Calculated properties

When CeMg2C2 [P-3m1] is calculated with r2SCAN, the shear modulus is 79 GPa and the Young's modulus is 193 GPa. When ThIrZn [P-62m] is calculated with r2SCAN, the shear modulus is 42 GPa and the Young's modulus is 113 GPa. When CrSiP2N6 [Cm] is calculated with r2SCAN, the shear modulus is 180 GPa and the Young's modulus is 439 GPa. When EuRh4BH2 [Cmmm] is calculated with r2SCAN, the shear modulus is 55 GPa and the Young's modulus is 146 GPa. We ran r2SCAN on ordered Zr0.2Ti0.8N [C2/m] and found that its shear modulus is 179 GPa and its Young's modulus is 442 GPa. When rubidium niobate (RbNbO3) [P4/mbm] is calculated with r²SCAN+rVV10, the shear modulus is 63 GPa and the Young's modulus is 159 GPa. When HfTiCN [R3m] is calculated with r2SCAN, the shear modulus is 195.5 GPa and the Young's modulus is 470 GPa. When Pb2TeSe [R-3m] is calculated with r²SCAN+rVV10, the shear modulus is 29 GPa and the Young's modulus is 72 GPa. When alpha-Mg3Bi2 [P-3m1] is calculated with r²SCAN+rVV10, the shear modulus is 18 GPa and the Young's modulus is 48 GPa. In the lab, it shows a shear modulus of 13.4 GPa (resonant ultrasound spectroscopy) and a Young's modulus of 36 GPa (by resonant ultrasound spectroscopy). When RbNaO [P4/nmm] is calculated with r²SCAN+rVV10, the shear modulus is 20 GPa and the Young's modulus is 51 GPa. We ran PBE on V4Mo3Cr2Sn [Cm] and found that its shear modulus is 80 GPa and its Young's modulus is 211 GPa. We ran r²SCAN+rVV10 on AuInTe2 [I-42m] and found that its shear modulus is 9 GPa and its Young's modulus is 24 GPa. When K2NiF4-type C2S [I4/mmm] is calculated with r2SCAN, the shear modulus is 111.9 GPa and the Young's modulus is 276 GPa. Experimentally, Ca2SiO4 (phase not stated) has a Young's modulus of 140 GPa. When KF [Fm-3m] is calculated with r²SCAN+rVV10, the shear modulus is 19 GPa and the Young's modulus is 48 GPa. In experiments on KF (Fm-3m), the shear modulus is 16.7 GPa (rock salt, 295 K, Hill average of single-crystal constants, ultrasonic pulse) and the Young's modulus is 41 GPa. We ran r2SCAN on YMgTl [P63mc] and found that its shear modulus is 43 GPa and its Young's modulus is 102 GPa. When Na2Al2O(BO3)2 [Cm] is calculated with r²SCAN+rVV10, the shear modulus is 25.2 GPa and the Young's modulus is 62.8 GPa. When Nb3Ga2 [P4/mbm] (no spin) is calculated with PBE, the shear modulus is 98 GPa and the Young's modulus is 246 GPa. When ScCrSi [P4/nmm] is calculated with r2SCAN, the shear modulus is 65 GPa and the Young's modulus is 160 GPa. We ran r2SCAN on KTaO2(TeO3) [P21/m] and found that its shear modulus is 37.7 GPa and its Young's modulus is 96 GPa. We ran r2SCAN on CaCdSi2O6 [C2/c] and found that its shear modulus is 46 GPa and its Young's modulus is 119 GPa. We ran r2SCAN on Li5Nd4LuSe2S8 [R-3m] and found that its shear modulus is 26 GPa and its Young's modulus is 65 GPa. We ran r2SCAN on Sc6FeTe2 [P-62m] and found that its shear modulus is 42 GPa and its Young's modulus is 106 GPa. We ran r2SCAN on ReAl [P4/nmm] (nonmagnetic calculation) and found that its shear modulus is 161 GPa and its Young's modulus is 394 GPa. We ran r2SCAN on LuRe2 [Fd-3m] and found that its shear modulus is 66 GPa and its Young's modulus is 180 GPa. We ran PBE on TmAg2In [Fm-3m] and found that its shear modulus is 23.3 GPa and its Young's modulus is 64 GPa. We ran r²SCAN+U on CrVO4 [Cmmm] and found that its shear modulus is 105 GPa and its Young's modulus is 275 GPa. We ran r2SCAN on LiTiIrPd [F-43m] and found that its shear modulus is 64 GPa and its Young's modulus is 170 GPa. When Eu6N3I2Cl [P-3m1] is calculated with r2SCAN, the shear modulus is 32.5 GPa and the Young's modulus is 81 GPa. When ReGaSi [P4/nmm] is calculated with PBE, the shear modulus is 153 GPa and the Young's modulus is 365 GPa. We ran PBE on NiTi2Te4 [C2/m] and found that its shear modulus is 34 GPa and its Young's modulus is 87 GPa. When Tl4YAgTe4 [P21/m] is calculated with r²SCAN+rVV10, the shear modulus is 10.5 GPa and the Young's modulus is 27.8 GPa. We ran PBE on La3V2N6 [I4/mmm] and found that its shear modulus is 83 GPa and its Young's modulus is 210 GPa.